According to optB88-vdW, bismuth(III) sulfide (Bi₂S₃) [R3̄m] has a cell volume per atom of 26.5 Å^3/atom. When Bi2S3 (Pnma) is measured, the volume is 24.91 Å³/atom (diffraction).

According to WC, Cr₆SiAs [Pm3̄] (remark: doubtful) has a calculated electronic band gap of 0.00 eV.

According to DFT (r2SCAN), MgS₂ [P6₃/mmc] has a calculated direct band gap of 1.391 eV.

At the hybrid DFT (HSE06) level, KFeTe₂ [C2/c] (remark: doubtful: the step to a band edge, which was taken from another method's bands, may not hold here) shows a calculated electronic band gap of 1.32 eV.

At the DFT (PBEsol) level, Co₂AgPd [P6̄m2] (+1.6% axial strain in the [11̄00] direction) shows an average DOS within approximately ±0.4 eV of the Fermi level of 1.166 states/eV per atom, a spin polarization near the Fermi level of -74.36 % and a largest single-site spin moment (m_max) of 1.924 Bohr magnetons.

At the PET-OMat-S (machine-learned potential) level, alpha-calcium shows a cell volume per atom of 42.0 Å^3/atom. In experiments on it, the volume is 43.34 Å³/atom (diffraction).

At the DFT (PBEsol) level, silver copper sulfide (AgCuS) [Cmcm] (-1.5% equibiaxial strain in (001)) (remark: doubtful: it relaxed to a cell whose proportions differ from the given one's by over 8%; without LO-TO splitting) shows a maximum zone-center phonon frequency (no LO-TO splitting) of 350 1/cm.

According to DFT (PBEsol), α-silicon nitride has an electron effective mass m* of 0.69 m₀. Measurements on Si3N4 (amorphous) find an electron mass of 0.5 m_e (film, approximate value).

According to PET-OMat-S (machine-learned potential), SnSi₂Ge₃ [C222] (-2% equibiaxial strain in (001)) has a cell volume per atom of 23.7 Å^3/atom.

At the PBE+D3(BJ) level, VAsBr [P3m1] (+1% axial strain in the [11̄00] direction) shows a strain averaged over the two transverse directions of -0.232 %.

At the mBJ level, ordered CdSe₀.₂₅Te₀.₇₅ [Cm] (ε_biax = +2.4% in the (100) plane, all other strains zero) shows a hole effective mass mh* harmonically averaged over directions of 0.356 m₀.

According to DFT (PBEsol), WGa4 [Immm] has an average DOS within approximately ±0.2 eV of the Fermi level of 0.305 states/eV per atom.

According to DFT (r2SCAN), NbTi₂W₃N₆ [P3m1] (under 7.5 GPa) has a calculated electronic band gap of 0.00 eV.

According to DFT (PBE), CsTlSn₂Cl₆ [P4/mmm] has a calculated electronic band gap of 0.65 eV.

According to DFT (r2SCAN), cubic indium(III) phosphide [F4̄3m] has a Voigt-Reuss-Hill Poisson ratio ν_VRH of 0.284, an empirically predicted hardness HV of 5.221 GPa, a longitudinal acoustic velocity (polycrystalline average) of 4.937 km/s, a transverse wave speed cT in a polycrystalline solid of 2.710 km/s and a Debye characteristic temperature from elastic data of 304.7 K. Measurements on it find a Poisson's ratio of 0.37 (zincblende, single crystal, 300 K, stress and strain within (111) plane, derived from measured elastic constants, ultrasound velocity), a Knoop hardness of 535 kgf/mm² (zincblende, 300 K), a longitudinal speed of sound of 5.13 km/s (zincblende, 300 K), a transverse speed of sound of 3.1 km/s and a Debye temperature of 321 K (zincblende, 0 K).

At the DFT (LDA) level, a nanosheet of InScSTe₂ shows a calculated electronic band gap of 0.20 eV.

According to hybrid DFT (HSE06), PbTiN₂ [P3m1] has a calculated electronic band gap of 1.02 eV.

At the DFT (PBEsol) level, Sr₂RuNbO₆ [P4/mmm] (-2% axial strain in the [001] direction) shows a strain averaged over the two transverse directions of 0.485 %.

According to PBE+D3, ordered InGa₀.₅Al₀.₅O₃ [R3] has a hole effective mass mh* harmonically averaged over directions of 1.969 m₀.

According to DFT (PBE), WAs2 [C2/m] (+1.5% uniaxial strain along [100]) has an a-axis length of 9.308 Å, a lattice parameter b of 3.342 Å, a cell parameter along the c axis of 7.748 Å, a calculated density of 10.56 g/cm^3, an average nearest-neighbor distance of 2.584 Å and a shortest As–X distance (X in the first shell) of 2.504 Å. Experiment gives WAs2 (C2/m) a = 9.079, b = 3.318, c = 7.692 Å (on the paper's own axes).

At the PBE+D3 level, wurtzite AlSb [P63mc] (+0.75% biaxial strain in the (0001) plane) shows a calculated electronic band gap of 0.95 eV. In the lab, unstrained AlSb (zincblende, F-43m) shows a band gap of 1.58 eV (300 K).

According to DFT (PBE), rock-salt silicon carbide has a K0 of 245 GPa. When SiC (β (cubic), F-43m) is measured, the bulk modulus is 224 GPa.

At the DFT (PBEsol) level, HfSiO4 [Cmmm] (+3% shear strain between [010] and [100]) shows a hole effective mass mh* harmonically averaged over directions of 1.731 m₀, a strain energy of 1.954 meV per atom and a stress in shear of 2.068 GPa.

According to revPBE, HfVO₄ [P4/mmm] (under 12 GPa) has a magnetization M of 0.17 μB per atom.